Calculated properties

crystal	space group	system	functional	remark	result	lab value
Mn4V3Ge	#166	-	r²SCAN	doubtful	theoretical density 6.791 g/cm^3; average nearest-neighbor distance 2.577 Å; a-axis lattice constant 4.246 Å; unit cell dimension c 20.92 Å; ⟨d⟩ from the Ge site to its 14 NNs 2.775 Å	-
CdNiLa2O6	#148	-	r²SCAN	-	theoretical density 7.139 g/cm^3; average nearest-neighbor distance 2.022 Å; a-axis lattice constant 5.757 Å; unit cell dimension c 13.25 Å; ⟨d⟩ from the Cd site to its 6 NNs 2.230 Å	-
SbInF6	#148	-	r²SCAN	-	theoretical density 4.560 g/cm^3; average nearest-neighbor distance 2.102 Å; a-axis lattice constant 5.387 Å; unit cell dimension c 15.24 Å; ⟨d⟩ from the Sb site to its 6 NNs 2.189 Å	-
Mn5WHf4	#123	-	PBEsol	-	theoretical density 13.24 g/cm^3; average nearest-neighbor distance 2.652 Å; a-axis lattice constant 3.074 Å; unit cell dimension c 15.56 Å; ⟨d⟩ from the Hf site to its 8 NNs 2.695 Å	-
MgCuRbS2	#67	-	PBEsol	-	theoretical density 3.346 g/cm^3; average nearest-neighbor distance 2.450 Å; a-axis lattice constant 6.176 Å; lattice constant b 13.73 Å; unit cell dimension c 5.558 Å; ⟨d⟩ from the Mg site to its 4 NNs 2.471 Å	-
Cu4Ge2Se3S3	Pmm2	Pmm2 order with 50% unlike pairs	r²SCAN	-	theoretical density 5.036 g/cm^3; average nearest-neighbor distance 2.301 Å; a-axis lattice constant 3.992 Å; lattice constant b 11.50 Å; unit cell dimension c 5.259 Å	-
SrCaPb2Te4	Imma	Imma order with 46% unlike pairs	HSE06	-	theoretical density 6.227 g/cm^3; average nearest-neighbor distance 3.257 Å; a-axis lattice constant 9.259 Å; lattice constant b 9.260 Å; unit cell dimension c 13.09 Å	-
VNb	Pmm2	-	PBEsol	-	theoretical density 7.805 g/cm^3; average nearest-neighbor distance 2.659 Å; a-axis lattice constant 4.351 Å; lattice constant b 4.477 Å; unit cell dimension c 6.285 Å; ⟨d⟩ from the V site to its 8 NNs 2.697 Å	-
SnAgAu2	#160	-	r²SCAN	-	theoretical density 12.06 g/cm^3; average nearest-neighbor distance 2.795 Å; a-axis lattice constant 4.579 Å; unit cell dimension c 14.11 Å; ⟨d⟩ from the Ag site to its 7 NNs 2.813 Å	-
ordered Zn0.25Cd0.5Hg0.25S	#121	-	HSE06	-	theoretical density 5.330 g/cm^3; average nearest-neighbor distance 2.432 Å; a-axis lattice constant 5.781 Å; unit cell dimension c 11.54 Å; ⟨d⟩ from the Zn site to its 4 NNs 2.360 Å	-
Ga2InPdLa	#44	-	r²SCAN	-	theoretical density 7.660 g/cm^3; average nearest-neighbor distance 2.672 Å; a-axis lattice constant 4.377 Å; lattice constant b 4.488 Å; ⟨d⟩ from the Pd site to its 5 NNs 2.566 Å	-
bcc argon	-	-	HSE06+D3	-	theoretical density 1.542 g/cm^3; average nearest-neighbor distance 3.823 Å; a-axis lattice constant 4.415 Å; shortest distance between argon and a neighbouring atom 3.823 Å	Ar (solid, Fm-3m): density = 1636 kg/m³ (solid)
In2Ga3SbN3As3	#157	-	r²SCAN	-	theoretical density 5.924 g/cm^3; average nearest-neighbor distance 2.192 Å; a-axis lattice constant 5.477 Å; unit cell dimension c 8.927 Å; average distance from the In site to the atoms in its nearest-neighbour shell 2.238 Å	-
MgSnO2	#11	-	r²SCAN	-	theoretical density 4.528 g/cm^3; average nearest-neighbor distance 2.028 Å; a-axis lattice constant 5.000 Å; lattice constant b 3.531 Å; unit cell dimension c 7.505 Å; angle β between the conventional lattice vectors a and c 104.3 degrees	-
SnZrSc6O2	#8	-	r²SCAN	-	theoretical density 4.554 g/cm^3; average nearest-neighbor distance 2.312 Å; a-axis lattice constant 10.38 Å; lattice constant b 6.312 Å; unit cell dimension c 5.698 Å; angle β between the conventional lattice vectors a and c 90.06 degrees	-
Au2LiF4	#227	-	r²SCAN	-	theoretical density 8.023 g/cm^3; average nearest-neighbor distance 2.014 Å; a-axis lattice constant 9.243 Å; ⟨d⟩ from the Au site to its 6 NNs 2.393 Å	-
CuBaSeF	#129	-	HSE06	doubtful: two programs disagree under PBEsol	theoretical density 6.085 g/cm^3; unit cell dimension c 9.139 Å	a = 4.239, c = 9.122 Å
Zn3Ag5	#65	-	PBEsol	-	theoretical density 9.783 g/cm^3; average nearest-neighbor distance 2.717 Å; a-axis lattice constant 7.432 Å; lattice constant b 8.271 Å; unit cell dimension c 4.061 Å; ⟨d⟩ from the Ag site to its 12 NNs 2.815 Å	-
WScN3	#26	-	PBEsol	-	theoretical density 7.677 g/cm^3; average nearest-neighbor distance 1.915 Å; a-axis lattice constant 3.487 Å; lattice constant b 5.775 Å; unit cell dimension c 5.818 Å; ⟨d⟩ from the Sc site to its 8 NNs 2.384 Å	-
ordered PbSe0.5Te0.5	#31	-	r²SCAN+rVV10	-	theoretical density 8.065 g/cm^3; average nearest-neighbor distance 3.065 Å; a-axis lattice constant 4.473 Å; lattice constant b 12.65 Å; unit cell dimension c 4.518 Å; ⟨d⟩ from the Pb site to its 3 NNs 3.079 Å	-
PtFe5Mn2	#44	-	PBEsol	not the ground state	theoretical density 11.29 g/cm^3; average nearest-neighbor distance 2.386 Å; a-axis lattice constant 2.511 Å; lattice constant b 15.85 Å; unit cell dimension c 4.317 Å; ⟨d⟩ from the Pt site to its 12 NNs 2.525 Å	-
InPu	#123	-	PBEsol	-	theoretical density 12.49 g/cm^3; average nearest-neighbor distance 3.118 Å; a-axis lattice constant 3.118 Å; unit cell dimension c 4.906 Å; ⟨d⟩ from the In site to its 2 NNs 3.118 Å	-
CdCuAgY3Al3	#174	-	r²SCAN	-	theoretical density 5.558 g/cm^3; average nearest-neighbor distance 2.780 Å; a-axis lattice constant 7.252 Å; unit cell dimension c 4.143 Å; ⟨d⟩ from the Cd site to its 9 NNs 3.008 Å	-
ZnLiAgGeTe4	#82	-	r²SCAN	-	theoretical density 5.287 g/cm^3; average nearest-neighbor distance 2.658 Å; a-axis lattice constant 6.086 Å; unit cell dimension c 12.94 Å; ⟨d⟩ from the Li site to its 4 NNs 2.704 Å	-